{"formula": "A15 V3Au", "case": "+1.5% biaxial strain in the (111) plane", "xc": "r²SCAN", "DOS within ~0.2 eV of EF [states/eV per atom]": 1.589, "half-trace of the in-plane stress tensor (compression negative) [GPa]": 3.704}
{"formula": "InNi4", "sg": "Immm", "xc": "PBEsol", "formation energy [eV per atom]": 0.01}
{"formula": "NaTi2O4", "sg": "Fd-3m", "xc": "vdW-DF2", "formation energy [eV per atom]": -3.10}
{"formula": "LuInS3", "sg": "Cmc21", "case": "on the lattice of ScInS3", "xc": "r2SCAN+D3(BJ)", "optical absorption threshold at 10 per micron [eV]": 3.463, "optical reflectance for 589 nm light [%]": 20.92, "refractive index at 589 nm": 2.686, "extinction coefficient k at 589 nm": 0.000, "refractive index at 193 nm": 2.322, "extinction coefficient k at 193 nm": 1.443}
{"formula": "Au4In3Sn3Sb2", "sg": "R3m", "xc": "PBEsol", "volume per atom [Å³/atom]": 24.5}
{"formula": "C2H6N10O2", "sg": "P-1", "case": "at 3 GPa", "xc": "rVV10", "calculated minimum direct band gap [eV]": 3.022}
{"formula": "GeSe2", "sg": "I-42d", "case": "-1% biaxial strain in the (110) plane", "xc": "r²SCAN", "E_strained − E_unstrained [meV atom⁻¹]": 0.684, "half-trace of the in-plane stress tensor (compression negative) [GPa]": -0.391}
{"formula": "AgCrF5", "sg": "Immm", "case": "spins ferromagnetic", "xc": "OFR2", "remark": "doubtful: the average over energy may be far from the value at the Fermi level itself, and can even change the other way", "DOS within ~0.4 eV of EF [states/eV per atom]": 0.544}
{"formula": "Hf3Ta2WN6", "sg": "P3m1", "case": "-1.5% uniaxial strain along [11-20]", "xc": "PBEsol", "DOS within ~0.4 eV of EF [states/eV per atom]": 0.313, "E_strained − E_unstrained [meV atom⁻¹]": 3.566, "axial stress under uniaxial loading (tensile positive) [GPa]": -7.357}
{"formula": "InVO4", "sg": "I41/a", "case": "+1.5% shear strain between [100] and [001]", "xc": "GLLB-SC", "me* [m_e]": 1.25}
{"formula": "BeSe", "sg": "P63/mmc", "case": "at 2 GPa", "xc": "HSE06", "cell length a [Å]": 3.472, "c lattice constant [Å]": 5.483, "theoretical density [g/cc]": 5.105, "mean distance to the closest neighbouring atom [Å]": 2.428, "distance from selenium to the closest atom in its first coordination shell [Å]": 2.428, "longest Se–neighbour distance in the first coordination sphere [Å]": 2.428, "expt.": "BeSe (sphalerite, F-43m) at ambient pressure: density = 4.315 g/cm³"}
{"formula": "Sc3CoGa3Ge2", "sg": "P-62m", "case": "-1.5% uniaxial strain along [1-100]", "xc": "HSE06", "volume per atom [Å³/atom]": 16.5}
{"formula": "CdZr3O", "sg": "Cmcm", "xc": "r²SCAN", "formation energy [eV per atom]": -1.23}
{"formula": "Sr2IrO4", "sg": "P4/mmm", "case": "-3% biaxial strain in the (100) plane, other dimensions held", "xc": "PBEsol", "largest atomic spin magnetic moment [Bohr magnetons]": 0.000, "E_strained − E_unstrained [meV atom⁻¹]": 48.01, "half-trace of the in-plane stress tensor (compression negative) [GPa]": -6.606, "expt.": "unstrained Sr2IrO4 (tetragonal layered perovskite, I41/acd): ordered moment = 0.36 μB (single crystal, for Ir, single-crystal neutron scattering)"}
{"formula": "orthorhombic MoF6", "case": "+0.75% uniaxial strain along [001]", "xc": "M05-2X", "calculated minimum direct band gap [eV]": 9.641}
{"formula": "YSc4GaN6", "sg": "P3m1", "xc": "evGW0@r2SCAN", "calculated band gap [eV]": 1.26}
{"formula": "Ba2MnNiAs2N", "sg": "P1", "case": "spins up-up-down", "xc": "r²SCAN", "magnetic moment [μB/atom]": 0.10}
{"formula": "Sc4FeZn3", "sg": "P4/mmm", "xc": "PBEsol", "formation energy [eV per atom]": -0.32}
{"formula": "SeOH2", "sg": "Pca21", "case": "at 1.5 GPa", "xc": "HSE06+D3", "calculated minimum direct band gap [eV]": 3.407, "hole effective mass (harmonic mean over directions) [m_e]": 2.470}
{"formula": "Ni3P2", "sg": "P-4m2", "xc": "PBEsol", "bulk modulus K [GPa]": 190}
{"formula": "ZnPtF6", "sg": "P-31c", "xc": "TM", "remark": "doubtful: it includes the strain energy of another functional's geometry", "formation energy [eV per atom]": -1.77}
{"formula": "Cd3Al2P4", "sg": "C2/c", "xc": "PBEsol", "hole effective mass (harmonic mean over directions) [m_e]": 0.245, "modulus of rigidity (Hill average) [GPa]": 25.13, "E_Hill [GPa]": 63.45, "Voigt-Reuss-Hill Poisson ratio ν_VRH": 0.263, "polycrystalline longitudinal elastic wave velocity vl [km s⁻¹]": 4.204}
{"formula": "Hf3Pd5", "sg": "P4/mmm", "xc": "HSE06", "DOS within ~0.2 eV of EF [states/eV per atom]": 0.337}
{"formula": "Ag5Cu", "sg": "P4/mmm", "xc": "MACE-MPA-0 (machine-learned potential)", "remark": "without LO-TO splitting", "highest phonon wavenumber at q = 0 (without LO–TO splitting) [cm-1]": 171}
{"formula": "IrAl8", "sg": "I4/mmm", "case": "at 10 GPa", "xc": "HSE06", "DOS within ~0.2 eV of EF [states/eV per atom]": 0.359}
{"formula": "Pd3In", "sg": "Pm-3m", "case": "+3.6% biaxial strain in the (110) plane, other dimensions held", "xc": "HSE06", "calculated band gap [eV]": 0.00}
{"formula": "LiAg2InCl6", "sg": "R3", "xc": "HSE06", "calculated minimum direct band gap [eV]": 3.651}
{"formula": "Ag2PbSiO4", "sg": "I-4", "xc": "GW (G₀W₀@PBEsol)", "calculated band gap [eV]": 2.19}
{"formula": "Mn6ZnSn", "sg": "Pm", "case": "at 2 GPa", "xc": "HSE06", "remark": "doubtful: the cells may be in different spin or electronic states, so their differences needn't come from the stated change", "DOS within ~0.2 eV of EF [states/eV per atom]": 0.353, "spin polarisation of the electronic states near the Fermi level [%]": 8.59, "largest atomic spin magnetic moment [Bohr magnetons]": 3.861}
{"formula": "Ba3Mg3CdAu4", "sg": "Cm", "xc": "PBEsol", "volume per atom [Å³/atom]": 26.2}
{"formula": "MgTaCo2", "sg": "Fm-3m", "xc": "r²SCAN", "volume per atom [Å³/atom]": 13.5}
{"formula": "Ba2LuBiO6", "sg": "P4/mmm", "case": "P4/mmm order with 67% unlike pairs", "xc": "PBEsol", "volume per atom [Å³/atom]": 15.5}